First-principles data

formula & symmetry & case & theory & remark & calculated Eg^dir [eV] & observed \\
\hline
Ge2BiSb3Te8 & - & 2D slab, both in-plane lattice constants changed by +1.5% & GLLB-SC & - & 0.702 & - \\
Ti2CO2 & I-4m2 & - & DFT-HSE06 & - & 1.882 & - \\
Sb2Te3 & R-3m & +3% (0001) biaxial strain, out-of-plane dimension fixed & r2SCAN+rVV10 & - & 0.273 & - \\
rock-salt BaS & Fm-3m & - & HSE06@PBE & - & 3.279 & smallest direct gap = 3.94 eV (NaCl type, single crystal, 2 K, direct gap at X point) \\
Sn2S3Se & - & 2D slab & DFT-PBE & - & 1.164 & - \\
CdCl2 & R-3m & (0001) plane strained biaxially by -0.75% & DFT-HSE06 & - & 4.789 & unstrained CdCl2 (R-3m): band gap = 6.4 eV (single crystal, near-normal-incidence reflectance) \\
Ga2ScN3 & P3m1 & - & DFT-HSE06 & - & 3.073 & - \\
Ge2TeSe & Pmc2_1 & (001) plane strained biaxially by +2.4% & GLLB-SC & - & 1.315 & - \\
TiSrO3 & Amm2 & [100] axis strained uniaxially by +0.8% & DFT-HSE06 & doubtful: the cell may not be fully relaxed & 3.773 & unstrained TiSrO3 (cubic perovskite): smallest direct gap = 3.75 eV (298 K, Gamma-Gamma) \\
AlB3N4 & Pm & +5.4% shear strain between [100] and [010] & DFT (LDA) & - & 3.493 & - \\
AgCuS & Pnma & +1% uniaxial strain along [010] & WC & - & 0.696 & unstrained AgCuS (room-temperature orthorhombic (beta), Cmc21): band gap = 0.9 eV (optical diffuse reflectance) \\
antifluorite Mg2C & - & - & DFT-HSE06 & - & 2.321 & - \\
CaMg2N2 & P-3m1 & - & PBE0@PBE & - & 3.751 & band gap = 3.2 eV (trigonal P-3m1, powder, 300 K, diffuse reflectance) \\
Na3Cl2I & P-3m1 & - & MS2 & - & 3.590 & - \\
Al3GaAs4 & Cm & applied [001]–[010] shear of +1.5% & HSE06@PBE & - & 1.720 & unstrained Ga0.25Al0.75As (alloy, F-43m): smallest direct gap = 2.42 eV (300 K, Schottky barrier photoresponse) \\
Nb2TaNa3O9 & Amm2 & - & PBE0@PBE & - & 5.114 & - \\
SnSc2SrO6 & R32 & at p = 8 GPa & DFT-PBEsol & - & 1.332 & - \\
YTaO4 & P-4m2 & at 3 GPa & DFT-PBE & - & 2.926 & YTaO4 (C2/c) at ambient pressure: band gap = 5.0 eV (transmittance) \\
1T-HfS2 & P-3m1 & -1.5% (0001) biaxial strain, out-of-plane dimension fixed & PBE0 & - & 3.289 & - \\
ZrSi2O6 & C222 & [010] axis strained uniaxially by -3% & HSE06@PBE & - & 6.948 & - \\
Ga2MgGeN4 & Pmm2 & (001) plane strained biaxially by -1% & HSE06@PBE & - & 2.409 & - \\
Ge3Si3N8 & P-6 & +2.4% (11-20) biaxial strain, out-of-plane dimension fixed & PBE+D3 & - & 2.468 & - \\
Sn5CdO6 & Cm & [100] axis strained uniaxially by +0.75% & DFT (LDA) & - & 1.246 & - \\
NbTaS5 & P2_1/m & - & r2SCAN+rVV10 & - & 1.229 & - \\
2H-SiC & - & (0001) plane strained biaxially by -2% & GW (G0W0 from PBE) & - & 5.266 & unstrained SiC (cubic, F-43m): smallest direct gap = 6.0 eV (300 K) \\
VCa3N3 & Cmcm & - & DFT-PBE & - & 0.991 & - \\
BaCaZr2O6 & P4/mmm & - & B3LYP & - & 5.479 & - \\
ZnSe & - & lattice parameters set to ZnS values & DFT-r2SCAN & - & 2.607 & unstrained ZnSe (wurtzite, P63mc): band gap = 2.8 eV \\
Sc2YGaN4 & Pmmm & - & DFT-r2SCAN & - & 0.967 & - \\
AlGaIn2Se6 & Cm & - & HSE06@PBE & - & 1.219 & - \\
Pb3Hf2SnO9 & Pm & - & DFT-r2SCAN & - & 3.376 & - \\
orthorhombic tridymite (SiO2) & C222_1 & [010] axis strained uniaxially by +2% & HSE06@PBE & - & 7.315 & unstrained SiO2 (P42/mnm): optical gap = 8.75 eV (single crystal, 290 K, optical absorption threshold) \\